Calculations on SnAl2BaO6 (P4/mmm) with rigid-ion Morse (force field) yield an average volume per atom of 10.7 Å^3/atom.

Calculations on SrIrCd4 (Pmma) (+3% biaxial strain in the (001) plane) with PBEsol yield an average volume per atom of 23.7 Å^3/atom.

Calculations on Cr3Si (Fm-3m) (+3% biaxial strain in the (110) plane) with MACE-MPA-0 (machine-learned potential) yield an average volume per atom of 11.7 Å^3/atom. As measured, unstrained Cr3Si (Pm-3n) has a volume of 11.81 Å³/atom (diffraction).

With SevenNet-l3i5 (machine-learned potential), we obtain for GeSi2O6 (C2) (+2.4% biaxial strain in the (001) plane) an average volume per atom of 14.2 Å^3/atom.

With MACE-MPA-0 (machine-learned potential), we obtain for IrTi7Si8 (Pm) (+1% biaxial strain in the (001) plane) an average volume per atom of 14.6 Å^3/atom.

Calculations on TlAgGe2O6 (R-3) with SevenNet-0 (machine-learned potential) yield an average volume per atom of 14.8 Å^3/atom.

With r2SCAN, we obtain for MgAuAl (F-43m) an average volume per atom of 19.7 Å^3/atom.

Calculations on ordered ScTa0.5Nb0.5O4 (P2) with PBE yield an average volume per atom of 11.9 Å^3/atom.

Calculations on hexagonal Pd2Ge (+3% biaxial strain in the (10-10) plane) with PET-OMat-S (machine-learned potential) yield an average volume per atom of 15.7 Å^3/atom.

Calculations on MgHgPb3Te5 (R3m) (at 2 GPa) with MACE-MPA-0 (machine-learned potential) yield an average volume per atom of 30.9 Å^3/atom.

Calculations on CoNi3 (Cmmm) (-2% biaxial strain in the (001) plane) with MACE-MPA-0 (machine-learned potential) yield an average volume per atom of 10.7 Å^3/atom.

With PET-MAD-S 1.6 (machine-learned potential), we obtain for Si5C3Ge2 (R3m) (-1% biaxial strain in the (0001) plane) an average volume per atom of 13.7 Å^3/atom.